Calculated properties

beta-MgPd3 (Pm-3m)
functional: DFT-r2SCAN
cell volume per atom: 15 Å3/atom

SrPo (Fm-3m)
functional: DFT-PBE
cell volume per atom: 41 Å3/atom
lab value: volume = 39.23 Å³/atom (diffraction)

Li3MnH6 (P21/c)
functional: DFT-r2SCAN
cell volume per atom: 8 Å3/atom

YO2H2I (P21/m)
functional: r²SCAN+rVV10
cell volume per atom: 14 Å3/atom

Mn7Ti6H2 (C2/m)
functional: DFT-r2SCAN
cell volume per atom: 13 Å3/atom

WHf3N (Cmcm)
functional: r²SCAN+rVV10
cell volume per atom: 17 Å3/atom

SrZnB2O5 (Ima2)
functional: DFT-PBE
cell volume per atom: 12 Å3/atom

NbMg2EuN4 (Fmm2)
functional: DFT-r2SCAN
cell volume per atom: 13 Å3/atom

Cs2AgMnCl6 (Fm-3m)
functional: r²SCAN+U+rVV10
cell volume per atom: 26 Å3/atom

Zn2BeAu2 (P-6m2)
functional: DFT-PBE
cell volume per atom: 16 Å3/atom

GaCe (Cmcm)
functional: DFT-PBE
cell volume per atom: 26 Å3/atom

PaSbTe (P4/nmm), no spin
functional: r²SCAN+rVV10
cell volume per atom: 28 Å3/atom

Nb2AuCs2Cl5 (I4/mmm)
functional: r²SCAN+rVV10
cell volume per atom: 26 Å3/atom

Li5AuO4 (I-4)
functional: DFT-r2SCAN
cell volume per atom: 10 Å3/atom

CuTi2 (I4/mmm)
functional: DFT-PBE
cell volume per atom: 15 Å3/atom

FeMgAc2O6 (C2/m)
functional: r²SCAN+U
cell volume per atom: 12 Å3/atom

Cu2CsClF5 (Cc)
functional: DFT-r2SCAN
cell volume per atom: 17 Å3/atom

AuLiSb (F-43m)
functional: DFT-r2SCAN
cell volume per atom: 22 Å3/atom

Ta7Ni6 (R-3m)
functional: DFT-PBE
cell volume per atom: 15 Å3/atom

Co3KO6 (P-31m)
functional: DFT-r2SCAN
cell volume per atom: 13 Å3/atom

Be2MgF6 (C2)
functional: DFT-HSE06
cell volume per atom: 14 Å3/atom

Al4CoNbLi (P4/mmm), no spin
functional: DFT-r2SCAN
cell volume per atom: 15 Å3/atom

P5Cl3O10 (R3)
functional: r²SCAN+D4
cell volume per atom: 19 Å3/atom

AgK2 (P6/mmm)
functional: DFT-PBE
cell volume per atom: 40 Å3/atom